crystal	space group	case	functional	remark	result	experiment
sphalerite (zinc sulfide)	-	under biaxial strain of -1.5% in the (001) plane	Stillinger-Weber (force field)	-	elastic strain energy 2.748 meV atom⁻¹; mean in-plane stress (negative in compression) -1.600 GPa	-
CaBe2P2	P-3m1	-	PET-OMat-S (machine-learned potential)	-	mean atomic volume 16.1 Å³/atom	-
CdZn2S3	P3m1	-	r2SCAN+D3(BJ)	-	conduction-band effective mass 0.18 mₑ	-
MgZn3	P63/mmc	-	GGA-PBEsol	doubtful: the cell and its end members may not have kept one structure	enthalpy of mixing ΔH_mix with respect to pure P63/mmc zinc and P63/mmc magnesium -52.44 meV atom⁻¹	-
lithium	Im-3m	relaxed from I-43d	GGA-PBEsol	-	mean atomic volume 20.3 Å³/atom	volume 21.61 Å³/atom (293 K, diffraction)
hcp cadmium	-	at 3 GPa	MS2	-	density of states N(E) averaged over approximately E_F ± 0.2 eV 0.219 states/eV per atom; Fermi-surface average of v_F 13.94 10⁵ m/s	-
rocksalt cesium chloride	-	-	GGA-PBEsol	-	ν (Hill average) 0.303; longitudinal sound velocity v_l (polycrystalline) 2.643 km s⁻¹; transverse elastic wave velocity in the polycrystal 1.405 km s⁻¹; Debye temperature Θ_D from the average sound velocity 135.4 K	CsCl (CsCl structure, Pm-3m): Debye temperature 168 K (0 K, from elastic constants, low-temperature limit); CsCl (CsCl type, Pm-3m): Poisson's ratio 0.265 (286 K, Hill average from single-crystal constants, ultrasonic pulse), longitudinal speed of sound 2.809 km/s (298 K, Hill average from single-crystal constants, ultrasonic pulse), transverse speed of sound 1.576 km/s (293 K, Hill average from single-crystal constants, ultrasonic pulse)
LiPt2	Fd-3m	-	PET-OMAD-S (machine-learned potential)	-	mean atomic volume 16.5 Å³/atom	volume 18.29 Å³/atom (diffraction)